At the isotropic Eliashberg theory in r²SCAN level, MnP-type WP (Pnma) shows a superconducting temperature by isotropic Eliashberg theory in r2SCAN of 1.2 K. Experimentally, it has a superconducting temperature of 0.84 K (by electrical resistivity, on a single crystal).